1. In₄Al₂N₅As (P3m1): r²SCAN+rVV10 density ρ 5.888 g/cm³, average nearest-neighbour interatomic distance 2.065 angstrom, lattice parameter a 3.309 angstrom, c-axis lattice parameter 19.58 angstrom, avg. NN distance at the Al site (4 neighbors) 1.957 angstrom
2. ordered Ga₀.₇₅Al₀.₂₅As₀.₇₅Sb₀.₂₅ (R3m), +1.2% biaxial strain in the (0001) plane: N12 calculated energy band gap 0.00 eV
3. C5H5ClIAs (P21/m): r²SCAN+D3(BJ) ΔH_f 0.02 eV/atom
4. SeO2 (Pmc21): HSE06+D3 calculated energy band gap 5.18 eV
5. CuZnS₂O₈ (C2/m), +2.25% biaxial strain in the (001) plane: PBEsol+DMFT maximum PM-phase persistent d-shell moment 0.965 μB, max. instantaneous d moment 0.988 μB
6. FeCoPtAu₅ (Pmm2): AM05 net magnetization 0.62 μ_B/atom
7. HfRhIn₅ (P4/mmm), at 2 GPa: r²SCAN reflectivity R(λ = 589 nm) 53.11 %, index of refraction at 589 nm 3.279, extinction coefficient κ (λ = 589 nm) 3.108, index of refraction at 193 nm 1.034, extinction coefficient κ (λ = 193 nm) 2.481
8. Co₂Pd₃Fe₄ (C2/m): PET-OMat-S (machine-learned potential) lowest optical-branch frequency at the BZ center (negative for an imaginary mode) 87.74 cm^-1
9. Ca₄P₂HBr (R-3m): HSE calculated energy band gap 2.25 eV
10. Sr₂CaB₆O₁₂ (R-3), on the lattice of Ba2CaB6O12: r²SCAN lowest photon energy hν with α ≥ 10 μm⁻¹ 7.336 eV, reflectivity R(λ = 589 nm) 5.933 %, index of refraction at 589 nm 1.644, extinction coefficient κ (λ = 589 nm) 0.000, index of refraction at 193 nm 1.930, extinction coefficient κ (λ = 193 nm) 0.044
11. CdSnSTe (P2/m): GGA-PBEsol ΔH_f -0.34 eV/atom
12. ordered AlP₀.₄As₀.₂Sb₀.₄ (I-4m2): PET-OMAD-S+D3(BJ) (machine-learned potential) G_Hill 32.37 GPa, isotropic Young's modulus in the Voigt–Reuss–Hill (VRH) scheme 84.19 GPa, elastic constant C11 116.6 GPa, elastic constant C12 38.07 GPa, elastic constant C13 56.45 GPa, elastic constant C33 97.72 GPa
13. Pd₃Pt₃Ge₈ (P2/m), P2/m order with 100% unlike pairs: GGA-PBEsol volume 17.3 Å3/atom
14. NiPdIn₂ (Pmm2), -0.5% biaxial strain in the (001) plane: MACE-MPA-0 (machine-learned potential) energy relative to the unstrained structure 0.446 meV/atom, mean in-plane stress σ_∥ (positive = tensile) -0.861 GPa
15. PtCu₅Al (R3m): DFT-LDA density of states within about 0.2 eV of the Fermi energy 0.350 states/eV per atom
16. LaCoO3 (Imma): r²SCAN volume 11.4 Å3/atom; vs measured: LaCoO3 (Pm-3m): volume 11.15 Å³/atom (diffraction)
17. ZrCuF6 (Fm-3m), on the lattice of ZrAuF6: DFT-LDA net magnetization 0.12 μ_B/atom
18. C₂₄H₂₀Si (P-42₁c), -0.5% biaxial strain in the (110) plane: r²SCAN50 calculated energy band gap 7.50 eV
19. Pd₅Ag (C2/m), +1% biaxial strain in the (001) plane: r²SCAN-L density of states within about 0.2 eV of the Fermi energy 1.703 states/eV per atom
20. NaLuTe2 (P63/mmc): BEEF-vdW electron effective mass m* 0.50 m₀
21. K₆AsBi (P-6m2): WC elastic constant C44 4.86 GPa, Poisson's ratio (Voigt–Reuss–Hill average) 0.295, longitudinal sound speed in the polycrystalline material 2.922 km s⁻¹, transverse wave speed c_T in a polycrystalline solid 1.576 km s⁻¹, Debye temperature Θ_D from the average sound velocity 152.8 K
22. LaAlB2O6 (R-3): MACE-MPA-0 (machine-learned potential) elastic constant C44 43.22 GPa, Poisson's ratio (Voigt–Reuss–Hill average) 0.329, longitudinal sound speed in the polycrystalline material 7.208 km s⁻¹, transverse wave speed c_T in a polycrystalline solid 3.635 km s⁻¹, Debye temperature Θ_D from the average sound velocity 550.5 K
23. zirconium nitride (ZrN) (P-62m): r²SCAN volume 13.2 Å3/atom; vs measured: ZrN (Fm-3m): volume 11.99 Å³/atom (diffraction)
24. Cu₃SbS₄ (Amm2), Imm2 order: BLYP (remark: doubtful: it includes the strain energy of another functional's geometry) ΔH_f -0.16 eV/atom; vs measured: Cu3SbS4 (I-42m): formation enthalpy -248 kJ/mol (powder, 298 K, EMF)
25. Cu₂HgGeSe₃Te (Cm), +3.6% uniaxial strain along [010]: GGA-PBEsol volume 24.3 Å3/atom
26. SrCoHgGa₂ (P4/mmm): revTPSS reflectivity R(λ = 589 nm) 56.00 %, extinction coefficient κ (λ = 589 nm) 3.365, index of refraction at 193 nm 0.942, extinction coefficient κ (λ = 193 nm) 1.886
27. ZnY2GeN4 (I-42m): GGA-PBEsol ΔH_f -0.79 eV/atom
28. Al4SnSe8 (R3m): r²SCAN volume 23.0 Å3/atom
29. Pb₂SnTi₃O₉ (Cmmm): GGA-PBEsol median photon energy of the optical transitions 4.814 eV
30. WReSeS₃, two-dimensional structure, +2% uniaxial strain along a shortest lattice vector: r²SCAN density of states within about 0.2 eV of the Fermi energy 0.545 states/eV per atom, energy relative to the unstrained structure 1.980 meV/atom, uniaxial stress (tension positive) 0.738 N/m
31. C4H4GaI3N2 (P-1): HSE06+D3(BJ) (remark: doubtful) direction-averaged hole mass m_h (harmonic mean) 1.980 m₀
32. Sn2HfF8 (C2/m), -1.5% biaxial strain in the (001) plane: evGW0@r²SCAN calculated direct band gap 6.777 eV